{"compound": "Co3ZnF8", "space_group": "P2/m", "method": "LDA+U", "volume [Å3/atom]": 10.8}
{"compound": "α-germanium", "method": "PET-MAD-S 1.6 (machine-learned potential)", "volume [Å3/atom]": 23.0, "observed": "volume 22.63 Å³/atom (298 K, diffraction)"}